Ga2TeS, Zn substituting for Ga (next to 1 Ga, 1 S and 2 Te) in a sheet, 1 in 16 by r2SCAN+D4 (remark: doubtful) → electron affinity (EA) 5.26 eV
Cs2AuBr7 (cesium gold bromide) in I4/mmm, No. 139, (1 0 0) slab, slab thickness = 11.9 Å by GGA-PBEsol → electron affinity (EA) 5.20 eV
TiRuO3 (titanium ruthenium oxide) in P21/m, No. 11, (1 0 0) slab, slab thickness = 10.4 Å by HSE → electron affinity (EA) 5.50 eV
ordered Mg0.5Cd0.5Te in Cm, No. 8, (0 1 0) slab, slab thickness = 6.9 Å by HSE → electron affinity (EA) 3.24 eV
ordered HfSe0.5Te1.5 in Pm, No. 6, two-dimensional (2D) nanosheet, thickness 1 layer by HSE06+D3(BJ) (remark: doubtful) → electron affinity (EA) 4.62 eV
Cs2NiH4 in I4/mmm, (100) surface, 15.2 Å film by DFT-LDA → electron affinity (EA) 2.23 eV
As2Ga3InN2 in Cm, No. 8, (0 1 0) slab, slab thickness = 9.0 Å by GGA-PBEsol → electron affinity (EA) 4.39 eV
MgCd2O3 in Cmc21, (100) surface, 5.3 Å film by r2SCAN+D3(BJ) → electron affinity (EA) 4.06 eV
Rb2NaMnF6 (rubidium sodium manganese fluoride), (100)-oriented film, thickness ≈ 12 Å, H substituted for the outermost F by HSE12 → electron affinity (EA) 4.81 eV
Lu2O2Se in P-3m1, No. 164, (11-20) slab, slab thickness = 7.4 Å by GGA-PBEsol → electron affinity (EA) 2.57 eV
Hg2ZnTe3 in P3m1, (11-20) surface, 6.7 Å film by HSE → electron affinity (EA) 3.77 eV
Al2As3In2P in P3m1, No. 156, (11-20) slab, slab thickness = 6.2 Å by HSE → electron affinity (EA) 4.10 eV
ordered In2S1.5Se1.5 in Pm, No. 6, two-dimensional (2D) nanosheet, 2 layers thick by r2SCAN+D3(BJ) (remark: doubtful) → electron affinity (EA) 4.42 eV
SrTiO3 (strontium titanium oxide) in R-3, No. 148, (11-20) slab, slab thickness = 5.4 Å by r2SCAN+D3(BJ)-ATM+SOC → electron affinity (EA) 1.97 eV [lab value: SrTiO3 (perovskite, Pm-3m): electron affinity 4.1 eV (single crystal)]
KTlO2 (potassium thallium oxide) in R-3m, No. 166, (11-20) slab, slab thickness = 8.6 Å by HSE → electron affinity (EA) 2.76 eV
BeZnSe2 (beryllium zinc selenide) in Pmn21, No. 31, (1 1 0) slab, slab thickness = 10.2 Å by r2SCAN+rVV10 → electron affinity (EA) 3.65 eV
LiAuS2 (lithium gold sulfide) in C2/m, No. 12, (1 0 0) slab, slab thickness = 13.4 Å by BEEF-vdW → electron affinity (EA) 5.86 eV
GaS2SbTe in Cc, No. 9, (0 1 0) slab, slab thickness = 18.6 Å by HISS → electron affinity (EA) 4.20 eV
Ga6SeTe5 in Cm, No. 8, two-dimensional (2D) nanosheet, thickness 1 layer by PBEsol+D3(BJ) (remark: doubtful) → electron affinity (EA) 3.39 eV
Pb6Se5Te in P-3m1, No. 164, (10-10) slab, slab thickness = 7.5 Å by HSEsol → electron affinity (EA) 4.09 eV
AsIn5NP3 in R3m, No. 160, (11-20) slab, slab thickness = 8.1 Å by rSCAN → electron affinity (EA) 4.44 eV
In6HgTe4 (indium mercury telluride) in P-1, No. 2, (1 1 0) slab, slab thickness = 4.0 Å by r2SCAN+SOC → electron affinity (EA) 4.11 eV
BaCaSi in Pnma, (100) surface, 16.9 Å film by r²SCAN → electron affinity (EA) 3.59 eV
ordered AgCl0.5Br0.5 in Fmm2, No. 42, (1 0 0) slab, slab thickness = 11.2 Å by r²SCAN → electron affinity (EA) 4.35 eV
Ga4S2SeTe, two-dimensional (2D) nanosheet by vdW-DF-cx (remark: doubtful) → electron affinity (EA) 4.15 eV
GaAsO4 in C2221, (110) surface, 5.0 Å film by HSE12s → electron affinity (EA) 4.13 eV
BGa4P4Sb in R3m, No. 160, (11-20) slab, slab thickness = 3.8 Å by DFT-LDA → electron affinity (EA) 4.15 eV
SnS in I4/m, (100) surface, 11.1 Å film by MS0 → electron affinity (EA) 3.73 eV [lab value: SnS (orthorhombic (GeS-type, Pnma)): electron affinity 3.78 eV ((100) face, photoemission plus optical absorption)]
RbMgCrBr6 (rubidium magnesium chromium bromide), (11-20)-oriented film, thickness ≈ 10 Å, Cl substituted for the outermost Br by HSE → electron affinity (EA) 4.94 eV
MgCdZn4O6 (magnesium cadmium zinc oxide) in C2/m, No. 12, (1 0 0) slab, slab thickness = 13.0 Å by HLE16 → electron affinity (EA) 4.46 eV
Al2BiSb in I-42d, No. 122, (1 1 0) slab, slab thickness = 8.8 Å by vdW-DF2 → electron affinity (EA) 3.80 eV
CaSn2S3 (calcium tin sulfide) in I4/mmm, No. 139, (1 1 0) slab, slab thickness = 11.4 Å by optPBE-vdW → electron affinity (EA) 3.00 eV